[SCAN] Mo6NbHf (space group P4/mmm, No. 123): density of states N(E) averaged over approximately EF ± 0.2 eV = 0.579 states/eV per atom
[r²SCAN] antimony(III) sulfide (space group P21/m, No. 11): V/N = 26.2 Å³ per atom; vs experimental value: Sb2S3 (Pnma): volume = 24.30 Å³/atom (diffraction)
[PET-OMAD-S (machine-learned potential)] In2CdSiO6 (space group R3, No. 146), +1.5% (0001) biaxial strain: V/N = 11.7 Å³ per atom
[GGA-PBEsol] Pd3Mo (space group P63/mmc, No. 194): c33 = 418.4 GPa, c44 = 73.17 GPa, Poisson's ratio (Voigt–Reuss–Hill average) = 0.325, polycrystalline P-wave velocity = 5.550 km s⁻¹, speed of sound (shear waves, polycrystal) = 2.825 km s⁻¹, θD^el = 385.9 K
[HSE] Al4Cu2NiPt (space group Pmmm, No. 47): theoretical energy gap = 0.00 eV
[r2SCAN0] HgCd4Te5 (space group I-4, No. 82): theoretical energy gap = 1.99 eV; vs experimental value: HgCd4Te5 (alloy, F-43m): band gap = 1.05 eV (300 K, optical transmission)
[r²SCAN] CaRhGeSi2 (space group I4mm): E_form = -0.62 eV per atom
[PBEsol+D3] Bi2Si2O7 (space group C2/m, No. 12): theoretical energy gap = 2.31 eV
[AM05] Cu3Au2 (space group I4/mmm, No. 139), at 6 GPa: theoretical energy gap = 0.00 eV
[r²SCAN] PNO (space group Cc), +1.5% biaxial strain in the (001) plane: unit-cell edge length a = 6.647 Å, cell parameter along the b axis = 6.664 Å, c = 4.617 Å, ρ_calc = 2.643 g/cc, average nearest-neighbor distance = 1.568 Å, distance from nitrogen to the closest atom in its first coordination shell = 1.553 Å
[r2SCAN+D3(BJ)-ATM] SnMg2GeO6 (space group C2/m, No. 12): electron effective mass m* = 0.29 m0
[SCAN+rVV10] GaRuSr2O6 (space group Fm-3m, No. 225) (remark: not the ground state): E_form = -2.39 eV per atom